First-principles data

Fe2CoPd (Cmmm)
functional: PET-OMat-S (machine-learned potential)
B0: 154 GPa

GaAl3SbAs3 (R3m), -3.6% strain along [1-100], no Poisson relaxation
functional: GFN1-xTB (tight binding)
E_strained − E_unstrained: 5.494 meV atom⁻¹
axial stress under uniaxial loading (tensile positive): -2.610 GPa

GaAlTeS (P3m1), (0001) in-plane biaxial strain of -1.6%
functional: DD-r2SCANH
computed direct gap Eg,dir: 1.952 eV

BiTeF (P3m1), -0.8% uniaxial strain along [11-20]
functional: r2SCAN+D3(BJ)-ATM+SOC
atomic volume: 25.2 Å³/atom

BaCaZnSn (F-43m)
functional: PET-OMat-S (machine-learned potential)
G_Hill: 15.32 GPa
aggregate Young's modulus Y (VRH): 38.97 GPa
elastic tensor component C11: 46.49 GPa
elastic tensor component C12: 19.47 GPa
elastic tensor component C44: 16.66 GPa
polycrystalline Poisson's ratio ν (Hill average): 0.272

CrB-type YGe, uniaxial strain ε = -1.2% along [100]
functional: r²SCAN
remark: without LO-TO splitting
maximum zone-center phonon frequency (no LO-TO splitting): 210 cm^-1

GaP2 (Pa-3)
functional: HSE
computed bandgap energy: 0.00 eV

Y2PtAu (Fm-3m)
functional: GGA-PBEsol
remark: without LO-TO splitting
maximum zone-center phonon frequency (no LO-TO splitting): 173 cm^-1

SnCSi (Imm2), +2.4% biaxial strain in the (001) plane
functional: HSE
computed bandgap energy: 0.00 eV

Nb3In (Cmmm)
functional: WC
N(E) within ~0.2 eV of EF: 0.956 states/eV per atom

C15 LaPt2
functional: r²SCAN
atomic volume: 19.9 Å³/atom
observed: volume 19.58 Å³/atom (diffraction)

Rb2CdSnBr6 (R3)
functional: GW (G0W0@r2SCAN)
computed bandgap energy: 2.95 eV

europium dicarbide (I4/mmm), (001) in-plane biaxial strain of +3%
functional: PET-OMat-S (machine-learned potential)
E_strained − E_unstrained: 13.13 meV atom⁻¹
average in-plane stress (σxx + σyy)/2 (tensile > 0): 3.868 GPa

RuNi4 (R-3m)
functional: HISS
remark: doubtful: the cell isn't fully relaxed
atomic volume: 12.4 Å³/atom

SrBaO4 (C2/m)
functional: r²SCAN
total (electronic + ionic) dielectric constant: 13.4

HOF (P212121), under an applied pressure of 2 GPa
functional: HSE06+D3
computed direct gap Eg,dir: 6.439 eV

MgY2SiN4 (I-42m)
functional: r²SCAN
atomic volume: 14.3 Å³/atom

Cu2O (Fd-3m)
functional: r²SCAN
computed bandgap energy: 1.28 eV
observed: Cu2O (Pn-3m): band gap 2.1 eV (direct)

Rh2CuSi (Fm-3m)
functional: r2SCAN+SOC
formation energy: -0.57 eV per atom

Sn7Ge4Si (P3m1), (0001) in-plane biaxial strain of +1.6%
functional: GGA-PBEsol
N(E) within ~0.4 eV of EF: 0.135 states/eV per atom
E_strained − E_unstrained: 4.547 meV atom⁻¹
average in-plane stress (σxx + σyy)/2 (tensile > 0): 1.539 GPa

cubic zirconia
functional: SOGGA11-X
computed direct gap Eg,dir: 7.583 eV
observed: ZrO2 (monoclinic, P21/c): smallest direct gap 5.3 eV (electron energy loss spectroscopy)

RuGa2 (Fddd), under an applied pressure of 1.5 GPa
functional: GGA-PBEsol
atomic volume: 13.8 Å³/atom

CsPtH2 (Cmcm), keeping the FrPtH2 lattice
functional: GGA-PBEsol
remark: without LO-TO splitting
maximum zone-center phonon frequency (no LO-TO splitting): 1600 cm^-1

NaSr2AsO (P4/mmm)
functional: LDA
formation energy: -1.74 eV per atom